First-principles data

HSE06 gives Ti2ZrO6 (titanium zirconium oxide) (P-3m1) a calculated smallest direct gap of 3.220 eV.

r²SCAN gives CoRu8 intermetallic (I4/mmm) a near-Fermi-level density of states (DOS, window half-width ≈ 0.2 eV) of 1.065 states/eV per atom.

PBEsol predicts that As3N5 (C2/c) (at a pressure of 10 GPa) has a me* of 0.28 m0.

optB88-vdW predicts that CdZnTe2 (R3m) (-2% biaxial strain in the (0001) plane) (remark: without LO-TO splitting) has a highest Γ-point phonon frequency of 177 cm⁻¹.

HSE06 predicts that Fe4CoSe8 (C2/m) has a net magnetic moment μ of 1.00 μB/atom.

r²SCAN gives Pd4Ni intermetallic (R-3m) (AFM, alternating (0001) planes) a near-Fermi-level density of states (DOS, window half-width ≈ 0.4 eV) of 1.117 states/eV per atom, a max. atomic spin moment ms of 1.096 Bohr magnetons and a relative energy E_rel (FM-initialized state taken as zero) of 23.42 meV per Ni atom.

M05 predicts that C3Se8 (P-1) has a calculated bandgap energy of 2.73 eV.

MACE-MPA-0 (machine-learned potential) predicts that Ru2Co4Ni intermetallic (R3m) has a G_VRH of 122.4 GPa, a modulus of elasticity (Hill average) of 310.5 GPa, a c11 of 423.2 GPa, a c12 of 158.1 GPa, a c13 of 113.2 GPa and a c33 of 397.9 GPa.

WC predicts that La3HgO (lanthanum mercury oxide) (Pm-3m) has a ΔEf of -1.50 eV/atom.

r²SCAN gives CoNi2 (Cmcm) (remark: without LO-TO splitting) a highest Γ-point phonon frequency of 284 cm⁻¹.

MACE-MPA-0 (machine-learned potential) predicts that Y4LaIn3O12 (yttrium lanthanum indium oxide) (P-1) has a ΔEf of -2.86 eV/atom.

r²SCAN gives NaAlSe2 (sodium aluminum selenide) (I-42d) (under uniaxial strain of -1.6% in the [110] direction) a V/N of 26.1 Å^3/atom. In the lab, unstrained NaAlSe2 (C2/c) shows a volume of 24.88 Å³/atom (diffraction).